Simulation summary

r2SCAN meta-GGA run on GeZrO4 (No. 115) (remark: doubtful) finished: hole mass (harmonic mean over directions) = 1.570 m_e
GGA-PBEsol run on Pb3Sc2O5F2 (No. 139) finished: energy of formation = -2.42 eV/atom
GGA-PBE run on NaW7 (P-4m2), +3% biaxial strain in the (110) plane, other dimensions held (remark: doubtful) finished: energy relative to the unstrained cell = 41.51 meV/atom
PET-OMat-S (machine-learned potential) run on Hf3SiO8 (Immm), -0.75% biaxial strain in the (100) plane finished: energy relative to the unstrained cell = 1.518 meV/atom, mean in-plane stress, positive in tension = -2.887 GPa
GFN1-xTB (tight binding) run on AgCuHgI4 (silver copper mercury iodide) (No. 16), biaxial ε_∥ = +1.6%, (100) plane finished: energy relative to the unstrained cell = 1.339 meV/atom, mean in-plane stress, positive in tension = 0.363 GPa
PET-MAD-S 1.6 (machine-learned potential) run on W5GeSi2 (No. 46), biaxial ε_∥ = -1.2%, (100) plane finished: energy relative to the unstrained cell = 7.428 meV/atom, mean in-plane stress, positive in tension = -6.841 GPa
GGA-PBEsol run on ordered Ta0.4Nb0.6N (No. 12) finished: density of states within about 0.2 eV of the Fermi level = 0.378 states/eV per atom
GGA-PBE run on zinc-blende TaC finished: density of states within about 0.2 eV of the Fermi level = 0.359 states/eV per atom, mean Fermi velocity = 6.943 10⁵ m/s, shear modulus (Hill average) = 78.87 GPa, Young's modulus (Hill average) = 212.4 GPa; vs measured: TaC (B1, Fm-3m): shear modulus 220 GPa (300 K); TaC (Fm-3m): Young's modulus 560 GPa
GGA-PBE run on TiTaCSi (No. 160) finished: volume = 13.6 Å³/atom
HSE06 hybrid DFT run on chalcopyrite CuAlTe2, +2.4% [110] uniaxial strain, lateral dimensions fixed finished: computed band gap = 1.82 eV; vs measured: unstrained CuAlTe2 (chalcopyrite, I-42d): band gap 2.06 eV (300 K)
GGA-PBE run on ordered In1.5Al0.5O3 (No. 146), biaxial ε_∥ = +1.2%, (0001) plane finished: energy relative to the unstrained cell = 3.496 meV/atom, mean in-plane stress, positive in tension = 4.099 GPa
rev-vdW-DF2 run on ordered Zn2Sn0.5Si0.5O4 (No. 82), same cell size and shape as Zn4GeSiO8 finished: computed smallest direct gap = 2.024 eV
GGA-PBEsol run on TaTi3Si4 (tantalum titanium silicide) (No. 47), under 1.5 GPa finished: volume = 14.4 Å³/atom
GLLB-SC run on ordered Hf0.75Zr0.25S1.25Se0.75 (No. 6), under uniaxial strain of +3% in the [100] direction finished: mean electron mass = 0.55 m_e
GW (G₀W₀@PBE) run on HgBr2 (mercury bromide) (No. 137), biaxial ε_∥ = -3%, (001) plane finished: computed band gap = 2.46 eV; vs measured: unstrained HgBr2 (Cmc21): band gap 3.3 eV
MEAM (force field) run on Ti-Co compound TiCo (No. 221), biaxial ε_∥ = +0.75%, (001) plane finished: volume = 12.6 Å³/atom
GGA-PBEsol run on NaGaTe2 (sodium gallium telluride) (No. 140) (remark: doubtful: the gap is so narrow that the bands may be crossed or inverted) finished: computed band gap = 0.07 eV
GGA-PBEsol run on ZnPbSSe (P3m1) finished: density = 5.795 g/cm³, mean distance to the nearest neighbour = 2.485 Å, lattice constant a = 4.027 Å, lattice constant c = 7.828 Å, mean distance from the Zn site to its 4 nearest neighbours = 2.426 Å
PET-MAD-S 1.6 (machine-learned potential) run on TiWN (P31m) finished: elastic constant C44 = 123.5 GPa
LAK run on half-Heusler TiCoSb, biaxial ε_∥ = -1%, (111) plane finished: energy relative to the unstrained cell = 3.016 meV/atom, mean in-plane stress, positive in tension = -2.760 GPa
GGA-PBEsol run on B2 YRh (Pm-3m) finished: longitudinal speed of sound in a polycrystal = 4.570 km/s, transverse speed of sound in a polycrystal = 2.130 km/s, elastic Debye temperature = 266.0 K
GGA-PBE run on SiO2 (C2), -0.75% biaxial strain in the (001) plane finished: lattice constant a = 7.606 Å, lattice constant b = 11.98 Å, lattice constant c = 4.977 Å, density = 1.917 g/cm³, mean distance to the nearest neighbour = 1.625 Å, shortest distance from Si to its first shell of neighbours = 1.613 Å; vs measured: unstrained SiO2 (hexagonal): density 2650 kg/m³, or 2.65 g/cm³ (298 K)
SevenNet-l3i5 (machine-learned potential) run on ordered Mg0.5Zn0.5O (No. 156), under 1.5 GPa finished: volume = 12.2 Å³/atom
GGA-PBEsol run on NaLiNbO2 (sodium lithium niobium oxide) (No. 8), same cell size and shape as NaLiVO2 finished: density of states within about 0.4 eV of the Fermi level = 0.345 states/eV per atom